When the (01-12) facet of rhombohedral CuTaF₆ in R-3 is calculated with r2SCAN+rVV10, the surface energy is 0.24 J m-2.

When Gd2TiO5 in Pnma is calculated with r2SCAN+U, the atomic volume is 13.9 Å³ per atom.

We ran r2SCAN+rVV10 on monoclinic Ge₂TeSe in Pm and found that its bulk modulus B is 38 GPa. In the lab, Ge2TeSe (alloy, R3m) shows a bulk modulus of 43 GPa (synchrotron powder XRD in a diamond anvil cell).

When monoclinic Cd₂Ge₂AsP₃ in C2 is calculated with r2SCAN+rVV10, the atomic volume is 22.9 Å³ per atom.

We ran r2SCAN on hexagonal La₃Ni₁₃B₂ in P6/mmm (remark: the magnetic order is undecided) and found that its largest site-resolved magnetic moment is 0.47 μ_B, its μ_0M_s is 0.00 T, its Fermi-level spin polarization magnitude is 0.00 % and its energy advantage of parallel spin alignment over the best alternative arrangement is -3 meV per magnetic atom.

When tetragonal Co₄Pt in I4/m is calculated with r2SCAN, the crystal density is 12.05 g/cm³, the decomposition energy ΔE_d (compound minus competing phases) is 58 meV atom⁻¹, the cohesive energy E_c is 4.95 eV atom⁻¹ and the total DOS at the Fermi energy is 0.92 per eV per atom.

We ran HSE06 on agmantinite (Ag₂MnSnS₄) and found that its calculated smallest direct gap is 1.71 eV and its calculated E_g (with SOC) is 1.71 eV. In the lab, Ag2MnSnS4 (monoclinic) shows a band gap of 2.0 eV.

We ran HSE06 on Sr2Sb2O7 in Imma and found that its calculated smallest direct gap is 3.67 eV.

When orthorhombic NdNiRu in Imma is calculated with PBEsol+DMFT at 600 K with a fixed double counting (remark: 4f levels left out), the magnetic-ion PDOS normalized to the total DOS at the poorer DMFT gap edge (0 when the gap is absent or determined by a wide band) is 0.00 %.

When the (100) surface of SrPd2Bi2 in P21/m is calculated with r2SCAN, the work function is 3.91 eV.

We ran the RPA on formation and cohesion (on r2SCAN's orbitals) on SrCoF6 in R-3m and found that its RPA atomization energy per atom is 3.88 eV atom⁻¹.

When hexagonal Zr₂TlC in P6₃/mmc is calculated with r2SCAN, the crystal density is 8.93 g/cm³, the decomposition energy ΔE_d (compound minus competing phases) is -63 meV atom⁻¹, the cohesive energy E_c is 6.02 eV atom⁻¹ and the total DOS at the Fermi energy is 0.28 per eV per atom. In the lab, Zr2TlC (P63/mmc) shows a density of 9.17 g/cm³ (M2AX (211 MAX phase), theoretical density from lattice parameters).

When ScMo2O6 in P42/mnm (no spin) is calculated with r2SCAN, the bulk modulus B is 238 GPa.

We ran r2SCAN on defect chalcopyrite HgGa₂S₄ in I-4 and found that its calculated band gap E_g is 2.05 eV. Measurements on it find a band gap of 2.84 eV (defect chalcopyrite, 298 K).

When monoclinic CoO₂ in C2/m is calculated with G₀W₀@HSE06, the smallest direct QP gap between same-spin bands from one-shot GW on HSE06 is 2.00 eV, the spin splitting of the conduction band edge (HSE06+G0W0) is 0.00 eV, the G0W0 quasiparticle band gap with an HSE06 starting point is 2.00 eV and the energy separation between spin-up and spin-down valence band maxima from one-shot GW on HSE06 is 0.00 eV.

We ran r2SCAN on Na3As-type Li₃P and found that its atomic volume is 14.6 Å³ per atom. As measured, it has a volume of 14.63 Å³/atom (167 K, diffraction).

We ran r2SCAN+rVV10 on hexagonal SrZrNi₂As₂ in P6₃/mmc and found that its atomic volume is 18.3 Å³ per atom.

When orthorhombic Ag₂SnTeSe₂ in Cmc2₁ is calculated with r2SCAN+rVV10, the atomic volume is 29.2 Å³ per atom.

We ran r2SCAN+rVV10 on NaAgCdS2 in P3m1 and found that its magnetic moment per atom is 0.00 μ_B/atom.

When the (111) facet of monoclinic NdMg₂FeO₆ in Pc is calculated with r2SCAN+U (remark: may be polar), the surface energy is 1.24 J m-2.

When monoclinic Mg₄VO₅ in C2/m (double counting: following, bands: pbesol, kelvin: 600) is calculated with PBEsol+DMFT at 600 K, paramagnetic, the DMFT band gap in the paramagnetic phase is 3.06 eV, the max. long-lived local moment m_z (DMFT, PM phase) is 2.91 μ_B and the largest equal-time local moment ⟨m_z²⟩^(1/2) from dynamical mean-field theory (DMFT) is 2.98 μ_B.

When Co2Ni5 in C2/m (double counting: fixed, bands: pbesol, kelvin: 600) is calculated with PBEsol+DMFT at 600 K with a fixed double counting, paramagnetic, the E_g (DMFT, paramagnetic) is 0.0 eV, the DMFT mass enhancement is 2.40, the γ per formula unit (DMFT) is 156.6 mJ/(mol K²), the max. long-lived local moment m_z (DMFT, PM phase) is 1.18 μ_B and the largest equal-time local moment ⟨m_z²⟩^(1/2) from dynamical mean-field theory (DMFT) is 1.73 μ_B.

We ran r2SCAN on monoclinic YZr₄N₄ in C2/m and found that its crystal density is 6.72 g/cm³, its decomposition energy ΔE_d (compound minus competing phases) is 38 meV atom⁻¹, its cohesive energy E_c is 6.85 eV atom⁻¹ and its total DOS at the Fermi energy is 0.44 per eV per atom.

We ran r2SCAN on monoclinic NaCaMgAlSi₄O₁₂ in C2 and found that its magnetic moment per atom is 0.00 μ_B/atom.

When orthorhombic Be₂PN₃ in Cmc2₁ is calculated with derived from r2SCAN and from AFQMC on cohesion (with the RPA's size correction), the cohesive energy density (CED) by auxiliary-field QMC is 0.687 eV/Å³.

When tetragonal SrIr₄Si₃ in P4/mmm is calculated with r2SCAN, the atomic volume is 16.6 Å³ per atom.

We ran r2SCAN on wurtzite-stannite Cu₂CdGeS₄ and found that its crystal density is 4.62 g/cm³, its decomposition energy ΔE_d (compound minus competing phases) is -4 meV atom⁻¹ and its cohesive energy E_c is 3.59 eV atom⁻¹. Experiment gives it a density of 4.6 g/cm³ (orthorhombic, from X-ray cell).

When monoclinic Ti₅NbC₃ in C2/m is calculated with r2SCAN, the atomic volume is 13.3 Å³ per atom.

We ran r2SCAN on tetragonal Cs₂MoCl₆ in I4/mmm and found that its modulus of rigidity is 7 GPa and its E-modulus is 17 GPa.

We ran r2SCAN+rVV10 on CuSbAs2 in I-42d and found that its formation enthalpy is 0.06 eV atom⁻¹.

When monoclinic Na₂MnTiS₄ in P2/m is calculated with HSE06, the formation enthalpy is -1.34 eV atom⁻¹.

When alpha-GaGeTe is calculated with vdW-DF-cx, the calculated band gap E_g is 0.00 eV.